Computed values

We ran PBEsol+SOC on Fe2 P2 U1 in I4/mmm and found that its density of states within about 0.4 eV of the Fermi energy is 1.316 states/eV per atom, its largest atomic spin magnetic moment is 0.095 μ_B and its magnitude of the largest atomic orbital magnetic moment is 0.145 μ_B.
We ran HLE17 on a (10-10)-oriented film of As2 Ba3 Bi1 Na3 (~7 Å thick, indexed on the ordered crystal's axes, outermost Ba replaced by Sr) and found that its electron affinity is 2.45 eV.
We ran DFT-PBEsol on the (11-20) surface of Pt2NiGe4 in R-3m (5.9 Å film) and found that its E_surf is 1.11 J/m^2.
When Ca at the In position (Ca_In) (11-fold site) in In3 Pd2 in P-3m1 (substituted fraction x = 1/18) is calculated with DFT-HSE06, the substitution energy E_sub is -0.10 eV.
We ran DFT-HSE06 on Mn at the Te position (Mn_Te) (4-fold site) in Ga2 Te5 in I4/m (substituted fraction x = 1/20) and found that its computed largest gap near EF is 1.347 eV, its computed highest occupied to lowest unoccupied eigenvalue gap is 1.347 eV, its net spin magnetization integrated over the cell is 5 μ_B and its largest atomic spin magnetic moment is 4.717 μ_B. Experiment gives Ga2 Te5 (I4/m) a smallest direct gap of 1.36 eV (film, optical absorption corrected for scattering).
We ran mBEEF on a neutral vacancy on the O sublattice (V_O) (4-fold site) in Al1 Ba1 O8 P2 in P-3m1 (calculated in a cell of 36 atoms) and found that its density of states within about 0.4 eV of the Fermi energy is 0.410 states/eV per atom.
When Ir7 Rh2 (11-20) in P-31m (9.4 Å thin film) is calculated with DFT-r2SCAN, the work function is 5.25 eV.
We ran DFT-PBEsol on Al1 Mn1 Si1 (010) in Pnma (6.0 Å thin film) and found that its work function is 4.40 eV.